Computed values

Formula, Symmetry, System, Theory, Remark, Result, observed
monoclinic HfO2, P21/c, -, hybrid DFT (HSE06), -, volume per atom 11 A^3/atom, volume = 11.53 Å³/atom (diffraction)
CdI2-type SiS2, "P-3m1, trigonal", "+1% uniaxial deformation along [11-20], cell otherwise fixed", HSE06+BSE, -, binding energy of the first direct exciton 0.341 eV, -
GaAl2Te3 (gallium aluminum telluride), "C2/m, monoclinic", -, PET-OMAD-S+D3(BJ) (machine-learned potential), -, ΔEf -0.3 eV/atom, -
KTaF6 (potassium tantalum fluoride), "Fm-3m, cubic", -, DFT-PBEsol, doubtful, average electron effective mass 7.33 m₀, -
Si4GeSn3, R3, -, hybrid DFT (HSE06), -, DOS within ~0.2 eV of EF 0.232 states/eV per atom, -
Zn2VO4, C2/m, -, DFT-PBEsol, -, unit-cell parameter a 10.77 Å; unit-cell parameter b 3.028 Å; unit-cell edge length c 5.080 Å; theoretical density 5.221 g/cm^3; nearest-neighbor distance averaged over all atoms 1.886 Å; angle between the a and c axes of the conventional cell 109.4 °, Zn2VO4 (Fd-3m): density = 5200 kg/m³
intermetallic YHfCu4Al2, "P-6m2, hexagonal", -, MACE-MPA-0 (machine-learned potential), -, elastic stiffness constant C44 50.21 GPa; ν (Hill average) 0.289; longitudinal sound speed in the polycrystalline material 4.748 km/s; vt (polycrystal) 2.586 km/s; elastic-constant Debye temperature TD 338.2 K, -
Pb2MgSSe2, Imm2, -, DFT (r2SCAN), -, volume per atom 26 A^3/atom, -
NaBaAgSnTe2S2, "C2, monoclinic", -, DFT-PBEsol, doubtful, ⟨ε∞⟩ 7.632; directionally averaged long-wavelength refractive index 2.763, -
Al4Si (aluminum silicide), "I4/m, tetragonal", -, DFT-PBEsol, -, ρλ product along [001] 5.145 10⁻¹⁶ Ω m², -
intermetallic Y3ScAu4, "P4/mmm, tetragonal", -, PET-OMat-S (machine-learned potential), -, volume per atom 22 A^3/atom, -
AuNbF6 (gold niobium fluoride), "Fm-3m, cubic", -, DFT (LDA), -, ΔEf -2.5 eV/atom, -
intermetallic ZrCuInAl, "Pmmm, orthorhombic", -, hybrid DFT (HSE06), -, min. optical phonon freq. at Γ (imag. as negative) 80.69 cm-1, -
intermetallic ZrIrPtZn, "I-4m2, tetragonal", -, DFT-PBEsol, -, DOS within ~0.2 eV of EF 0.318 states/eV per atom; mean Fermi speed 7.263 10⁵ m/s; G_VRH 76.58 GPa; Young's modulus (Voigt–Reuss–Hill average) 205.1 GPa; elastic stiffness constant C11 261.5 GPa; elastic stiffness constant C12 183.0 GPa, -
Ti3ZnC, P63/mmc, -, rMS-RPBEl, -, volume per atom 14 A^3/atom, -
intermetallic TaMo3, "P4/nmm, tetragonal", -, hybrid DFT (HSE06), -, volume per atom 16 A^3/atom, -
BiSbSe2Te, P21/m, -, r2SCAN+D3(BJ), -, ΔEf -0.3 eV/atom, -
KGeO6I, "P312, trigonal", -, WC, without LO-TO splitting, highest optical phonon frequency at Γ 660 cm-1, -
intermetallic Ni2AuIn, "P4/mmm, tetragonal", -, optB88-vdW, without LO-TO splitting, highest optical phonon frequency at Γ 209 cm-1, -
Zn3HgSe4, Cm, -, Stillinger-Weber (force field), -, incompressibility 67 GPa, -
intermetallic Rh3Cu2In, "P4/mmm, tetragonal", -, r2SCAN+D3(BJ), -, magnetic moment 0.3 μ_B/atom, -
anatase TiO2, -, uniaxially strained by +1.5% along [100], GFN1-xTB (tight binding), -, volume per atom 10 A^3/atom, unstrained TiO2 (I41/amd): volume = 11.17 Å³/atom (diffraction)
LaFe2Si2 (lanthanum iron silicide), "I4/mmm, tetragonal", -, HISS, without LO-TO splitting, highest optical phonon frequency at Γ 456 cm-1, -
KAuI2 (potassium gold iodide), "P63/mmc, hexagonal", -, PET-MAD-S 1.6 (machine-learned potential), doubtful: it relaxed to a cell whose proportions differ from the given one's by over 8%; without LO-TO splitting, highest optical phonon frequency at Γ 202 cm-1, -
ordered Hf0.5Zr0.5Ni2Cu3, "Immm, orthorhombic", -, DFT-PBEsol, -, incompressibility 179 GPa, -
Pb3FeNb2O9 (lead iron niobium oxide), "P-3m1, trigonal", at the lattice parameters of Ba3FeNb2O9, PBEsol+DMFT, -, largest screened d-shell local moment in the paramagnetic phase 3.812 μ_B; maximum instantaneous local moment of a d shell 3.845 μ_B, -
AgAl4, R-3m, -, AM05, -, volume per atom 16 A^3/atom, -
RbScC2S6, "R-3, rhombohedral", -, DFT (r2SCAN), -, ΔEf -0.6 eV/atom, -
ordered Cd0.25Hg0.25Zn0.5S, "Cm, monoclinic", 6 GPa, hybrid DFT (HSE06), -, calculated smallest direct gap 2.207 eV, -
intermetallic Ta3Ni2, "I4/mmm, tetragonal", -, DFT (r2SCAN), -, volume per atom 15 A^3/atom, -
intermetallic IrPt2, "P-3m1, trigonal", -, DFT (r2SCAN), -, volume per atom 15 A^3/atom, -
RbNaZn2P2, P-3m1, -, DFT (r2SCAN), -, hole eff. mass (directional harmonic avg.) 0.228 m₀, -